First-principles data

Task: estimate the MACE-MPA-0 (machine-learned potential) result for tetragonal RuNiSi4 (P4/mmm, #123) (remark: doubtful: it relaxed to a cell whose proportions differ from the given one's by over 8%; without LO-TO splitting).
Answer: maximum zone-center phonon frequency (no LO-TO splitting) 394 cm^-1

Q: What does DFT-LDA give for trigonal AuCu2 (P-3m1, #164) (-2% uniaxial strain along [0001]) (remark: without LO-TO splitting)?
A: The maximum zone-center phonon frequency (no LO-TO splitting) is 260 cm^-1.

Q: What does GGA-PBE give for cubic La4SbAs3 (Pm-3m, #221) (remark: without LO-TO splitting)?
A: The maximum zone-center phonon frequency (no LO-TO splitting) is 151 cm^-1.

Task: estimate the GGA-PBEsol result for B2 TiPt (Pm-3m, #221) (at 9 GPa) (remark: without LO-TO splitting).
Answer: maximum zone-center phonon frequency (no LO-TO splitting) 173 cm^-1

Q: What does GGA-PBEsol give for monoclinic SrScC4 (C2/m, #12) (remark: without LO-TO splitting)?
A: The maximum zone-center phonon frequency (no LO-TO splitting) is 1722 cm^-1.

Task: estimate the GGA-PBE result for PbSb2O6-type SrSb2O6 (remark: without LO-TO splitting).
Answer: maximum zone-center phonon frequency (no LO-TO splitting) 629 cm^-1

Task: estimate the DFT-LDA result for rock-salt AgCl (Fm-3m, #225) (-1% biaxial strain in the (001) plane) (remark: without LO-TO splitting).
Answer: maximum zone-center phonon frequency (no LO-TO splitting) 145 cm^-1
In the lab, unstrained AgCl (Fm-3m) shows a highest zone-centre phonon of 105 cm⁻¹ (290 K, far-infrared reflection).

Task: estimate the MEAM (force field) result for α-Ti (+5.4% shear strain between [0001] and [1-100]) (remark: without LO-TO splitting).
Answer: maximum zone-center phonon frequency (no LO-TO splitting) 262 cm^-1

Task: estimate the GFN1-xTB (tight binding) result for orthorhombic SbB5N6 (Amm2, #38) (remark: without LO-TO splitting).
Answer: maximum zone-center phonon frequency (no LO-TO splitting) 1544 cm^-1

Task: estimate the MACE-MPA-0 (machine-learned potential) result for trigonal MgCdZn4O6 (P3m1, #156) (remark: without LO-TO splitting).
Answer: maximum zone-center phonon frequency (no LO-TO splitting) 557 cm^-1

Task: estimate the GGA-PBEsol result for cubic AlN (F-43m, #216) (-1.6% biaxial strain in the (001) plane) (remark: without LO-TO splitting).
Answer: maximum zone-center phonon frequency (no LO-TO splitting) 677 cm^-1
When AlN (F-43m) is measured, the highest zone-centre phonon is 646 cm⁻¹ (film, infrared spectroscopic ellipsometry).

Q: What does PET-OMat-S (machine-learned potential) give for NaTl-type LiZn (remark: without LO-TO splitting)?
A: The maximum zone-center phonon frequency (no LO-TO splitting) is 391 cm^-1.

Q: What does PET-OMAD-S (machine-learned potential) give for K2AgSb (Cmcm) (remark: without LO-TO splitting)?
A: The maximum zone-center phonon frequency (no LO-TO splitting) is 192 cm^-1.

Task: estimate the GGA-PBE result for SnSi3Ge4 (P-4m2) (remark: without LO-TO splitting).
Answer: maximum zone-center phonon frequency (no LO-TO splitting) 381 cm^-1

Q: What does r²SCAN give for AgCuIn4 (I422) (+2% uniaxial strain along [001]) (remark: without LO-TO splitting)?
A: The maximum zone-center phonon frequency (no LO-TO splitting) is 170 cm^-1.

Q: What does GGA-PBEsol give for trigonal MgZnO2 (P3m1, #156) (+3% uniaxial strain along [0001], other dimensions held) (remark: without LO-TO splitting)?
A: The maximum zone-center phonon frequency (no LO-TO splitting) is 512 cm^-1.

Q: What does GGA-PBEsol give for orthorhombic SnSi7 (Amm2, #38) (+2% biaxial strain in the (001) plane) (remark: doubtful: differences from other cells or methods may come from unequal k-meshes, smearings or other settings; without LO-TO splitting)?
A: The maximum zone-center phonon frequency (no LO-TO splitting) is 468 cm^-1.

Task: estimate the MACE-MPA-0 (machine-learned potential) result for RhPtAl2 (P4/mmm) (remark: without LO-TO splitting).
Answer: maximum zone-center phonon frequency (no LO-TO splitting) 338 cm^-1

Q: What does PET-OMAD-S+D3(BJ) (machine-learned potential) give for cristobalite-like BAsO4 (+2% uniaxial strain along [110]) (remark: without LO-TO splitting)?
A: The maximum zone-center phonon frequency (no LO-TO splitting) is 921 cm^-1.

Q: What does MACE-MPA-0 (machine-learned potential) give for tetragonal Sr2AgTlO4 (P4/mmm, #123) (remark: without LO-TO splitting)?
A: The maximum zone-center phonon frequency (no LO-TO splitting) is 670 cm^-1.

Task: estimate the PBE+D3(BJ) result for Ga4SeS3 (P3m1) (+1% biaxial strain in the (0001) plane) (remark: without LO-TO splitting).
Answer: maximum zone-center phonon frequency (no LO-TO splitting) 343 cm^-1

Q: What does PET-OMat-S (machine-learned potential) give for rhombohedral TlBiS2 (R-3m, #166) (remark: without LO-TO splitting)?
A: The maximum zone-center phonon frequency (no LO-TO splitting) is 236 cm^-1.

Q: What does SevenNet-0 (machine-learned potential) give for rhombohedral Sr3MgSi8 (R32, #155) (remark: doubtful: it relaxed to a cell whose proportions differ from the given one's by over 8%; without LO-TO splitting)?
A: The maximum zone-center phonon frequency (no LO-TO splitting) is 374 cm^-1.

Task: estimate the DFT-LDA result for monoclinic FeC2N2Te2 (C2/m, #12) (remark: without LO-TO splitting).
Answer: maximum zone-center phonon frequency (no LO-TO splitting) 2084 cm^-1

Q: What does r²SCAN give for SrIn2As2 (P63/mmc) (-3.6% uniaxial strain along [11-20]) (remark: without LO-TO splitting)?
A: The maximum zone-center phonon frequency (no LO-TO splitting) is 215 cm^-1.

Task: estimate the PBE+D3(BJ) result for trigonal Se (P3221) (-2.25% uniaxial strain along [11-20], other dimensions held) (remark: without LO-TO splitting).
Answer: maximum zone-center phonon frequency (no LO-TO splitting) 204 cm^-1
As measured, unstrained Se (trigonal, P3121) has a highest zone-centre phonon of 233 cm⁻¹ (vibrational spectroscopy).

Task: estimate the vdW-DF2 result for high quartz (SiO2) (+0.5% uniaxial strain along [0001]) (remark: without LO-TO splitting).
Answer: maximum zone-center phonon frequency (no LO-TO splitting) 1125 cm^-1
Experimentally, unstrained SiO2 (rutile (stishovite), P42/mnm) has a highest zone-centre phonon of 967 cm⁻¹ (Raman scattering).

Task: estimate the PET-OMat-S (machine-learned potential) result for In2GaAs3 (I-4m2) (remark: without LO-TO splitting).
Answer: maximum zone-center phonon frequency (no LO-TO splitting) 229 cm^-1

Q: What does GGA-PBE give for rhombohedral InGa3Sb4 (R3m, #160) (at 4 GPa) (remark: without LO-TO splitting)?
A: The maximum zone-center phonon frequency (no LO-TO splitting) is 227 cm^-1.

Task: estimate the PET-MAD-S 1.6 (machine-learned potential) result for tetragonal ZnGeSn2P4 (I-4, #82) (remark: without LO-TO splitting).
Answer: maximum zone-center phonon frequency (no LO-TO splitting) 320 cm^-1

Task: estimate the GGA-PBEsol result for cubic Li3Pb (Fm-3m, #225) (remark: without LO-TO splitting).
Answer: maximum zone-center phonon frequency (no LO-TO splitting) 345 cm^-1

Q: What does GGA-PBE give for trigonal AlBN2 (P3m1, #156) (at 20 GPa) (remark: without LO-TO splitting)?
A: The maximum zone-center phonon frequency (no LO-TO splitting) is 1196 cm^-1.